compound  symmetry  system  method  remark  result  experiment
CoAl2SO8  No. 65  -  HSE06  -  volume 8 Å³ per atom  -
Ca2MgPt4Ge3  No. 115  -3% equibiaxial strain in (110)  TM  -  density of states within about 0.2 eV of the Fermi level 0.457 states/eV per atom  -
ordered Ba3ZnGa0.5In1.5  No. 71  -  HSE06  -  calculated band gap 0.0 eV  -
Mg2Hg4SSe5  No. 156  -  r²SCAN  -  volume 28 Å³ per atom  -
Mg2Ni10As3P  C2  +3% biaxial strain in the (010) plane  PBEsol  -  density of states within about 0.4 eV of the Fermi level 0.634 states/eV per atom; energy relative to the unstrained cell 14.24 meV/atom; mean in-plane stress, positive in tension 6.002 GPa  -
V7Ga2O6  No. 12  -  r²SCAN  doubtful: a missing or small moment may come from starting with too little spin, or none  density of states within about 0.4 eV of the Fermi level 0.642 states/eV per atom  -
HfZr5S6  No. 189  -  TM  -  volume 19 Å³ per atom  -
TiSnSe2Te2  No. 10  -  HSE06+D3(BJ)  -  volume 25 Å³ per atom  -
Mg4Pt2Ag  No. 166  -  rev-vdW-DF2  doubtful: it includes the strain energy of another functional's geometry  formation energy -0.6 eV per atom  -
ordered In0.2Ga0.8P0.6Sb0.4  No. 44  +1.6% axial strain in the [001] direction  HSE06  -  volume 25 Å³ per atom  -
LiCu2TaSeS3  No. 5  -  HSE06  -  volume 24 Å³ per atom  -
Pd6CoAl2  No. 69  -1% equibiaxial strain in (001)  PBEsol  -  lattice constant a 3.946 Å; lattice constant b 10.30 Å; lattice constant c 12.18 Å; density 10.08 g/cm³; mean distance to the nearest neighbour 2.527 Å; shortest distance from Al to its first shell of neighbours 2.521 Å  -
ordered Cd0.6Mg0.4Te  No. 160  +2.4% equibiaxial strain in (0001)  r²SCAN  -  calculated band gap 1.5 eV  Cd0.6Mg0.4Te (alloy, F-43m): band gap = 2.35 eV (film, 5 K)
Sr2CoGa2O6  C2/m  -  PBEsol  -  net magnetic moment 0.3 μB per atom  -
C12H14Ru  No. 19  1.5 GPa  PET-OMAD-S+D3(BJ) (machine-learned potential)  without LO-TO splitting  highest zone-center phonon frequency 3129 cm⁻¹  -
RuGe  No. 12  -2% axial strain in the [001] direction  PBEsol  -  lattice constant a 11.71 Å; lattice constant b 3.882 Å; lattice constant c 5.436 Å; density 9.599 g/cm³; mean distance to the nearest neighbour 2.510 Å; shortest distance from Ru to its first shell of neighbours 2.484 Å  -